low-pressure Mg₃BN₃, +1.5% axial strain in the [11̄00] direction
functional: DFT-HSE06
theoretical band gap Eg: 2.40 eV

chalcostibite CuSbS₂, [001] axis strained by +1%, remaining dimensions unchanged
functional: DFT-HSE06
theoretical band gap Eg: 1.58 eV
lab value: CuSbS2 (Pnma): band gap = 1.5 eV (direct, p-type)

Cu3N (Pm-3m), +0.8% biaxial strain in the (110) plane
functional: HISS
theoretical band gap Eg: 1.23 eV
lab value: unstrained Cu3N (anti-ReO3, Pm-3m): optical gap = 1.92 eV (UV-vis absorption)

tantalum sulfide TaS (P6̄m2)
functional: DFT-HSE06
theoretical band gap Eg: 0.00 eV

BeAl₂SiP₄ (I4̄2m)
functional: DFT-HSE06
theoretical band gap Eg: 2.03 eV

Zn₅STe₄ (R3m)
functional: r²SCAN+D4
theoretical band gap Eg: 0.97 eV

platinum indium fluoride PtInF₆ (C2/m)
functional: DFT-HSE06
theoretical band gap Eg: 0.00 eV

stannite Ag₂ZnSnTe₄
functional: MS-PBEl
theoretical band gap Eg: 0.00 eV

Mg₂Si₂P₃Sb (C2), keeping the Mg₂Si₂P₃As lattice
functional: DD-r²SCANH
theoretical band gap Eg: 1.61 eV

BaAs₂Bi (C2/m)
functional: HISS
theoretical band gap Eg: 0.70 eV

cesium rubidium potassium sulfide CsRb₂KS₂ (P4̄m2), +2.4% axial strain in the [100] direction
functional: DFT-PBEsol
theoretical band gap Eg: 1.98 eV

chalcopyrite MgSiAs₂ (I4̄2d)
functional: HSEsol
theoretical band gap Eg: 1.76 eV
lab value: band gap = 1.83 eV

Hg₄STe₃ (Pmm2), keeping the Cd₄STe₃ lattice
functional: DFT-HSE06
theoretical band gap Eg: 0.00 eV

CuNiSi4 (R-3m)
functional: HISS
theoretical band gap Eg: 0.00 eV

Ge₅Si (I4̄m2)
functional: GFN1-xTB (tight binding)
theoretical band gap Eg: 0.21 eV

mercury platinum chloride HgPtCl₆ (C2/m)
functional: vdW-DF
theoretical band gap Eg: 0.96 eV

Al₂NP (P3m1)
functional: CAM-B3LYP
theoretical band gap Eg: 3.60 eV

barium strontium zirconium oxide BaSr₂Zr₃O₉ (P4/mmm)
functional: DFT-HSE06
remark: doubtful
theoretical band gap Eg: 4.79 eV

cadmium mercury telluride Cd₂Hg₃Te₅ (R3m)
functional: DFT-HSE06
theoretical band gap Eg: 0.39 eV

Cs2TeN2 (R-3m)
functional: AM05
theoretical band gap Eg: 1.11 eV

gold zinc aluminum telluride AuZn₂AlTe₄ (I4̄2m)
functional: DFT-HSE06
theoretical band gap Eg: 1.67 eV

CdZn₃SeTeS₂ (Amm2)
functional: GW (G₀W₀@r²SCAN)
theoretical band gap Eg: 1.91 eV

SrCaAuSb (F-43m)
functional: DFT-HSE06
theoretical band gap Eg: 0.70 eV

Sn₅S₂Se₂Te (R3m)
functional: HSE03
theoretical band gap Eg: 0.29 eV

scandium titanium sulfide Sc₂TiS₄ (Cmmm), keeping the Sc₂HfS₄ lattice
functional: DFT-HSE06
theoretical band gap Eg: 0.00 eV

intermetallic Nb₃FeRh₂ (P4/mmm)
functional: DFT-HSE06
theoretical band gap Eg: 0.00 eV

cubic antiperovskite Sr₃GeO
functional: r²SCANh
theoretical band gap Eg: 0.43 eV

barium strontium oxide BaSr₃O₄ (Cmmm)
functional: DFT-HSE06
theoretical band gap Eg: 4.18 eV

CdB2ZrS3O3 (P1)
functional: HISS
theoretical band gap Eg: 3.85 eV

CaPtSiGe₂ (I4mm), (110) in-plane biaxial strain of +2.4%, no out-of-plane cell relaxation
functional: SCAN
theoretical band gap Eg: 0.00 eV

AlB₃N₄ (Pm), -1.5% axial strain in the [001] direction
functional: r²SCAN+rVV10
theoretical band gap Eg: 3.49 eV

scandium vanadium oxide ScVO₄ (P2/c)
functional: DFT-HSE06
theoretical band gap Eg: 3.46 eV
lab value: ScVO4 (I41/amd): optical gap = 3.49 eV (77 K, lowest band of the luminescence excitation spectrum)